Measurements on Ti3Cu (P4/mmm) find a volume of 15.53 Å³/atom (diffraction). At the DFT (LDA) level, Ti3Cu (space group Pm-3n) shows a V/N of 14.4 Å³ per atom.

According to DFT-r2SCAN, Sc2Se2Te (space group Immm) (external pressure of 1 GPa) has a V/N of 26.6 Å³ per atom.

In the lab, Ag3PO4 (P-43n) shows a volume of 13.68 Å³/atom (diffraction). At the DFT (LDA) level, trisilver phosphate (space group R3c) shows a V/N of 12.9 Å³ per atom.

At the DFT-HSE06 level, Li2CdSnBr6 (space group R3) (-1.5% (10-10) biaxial strain) shows a V/N of 27.5 Å³ per atom.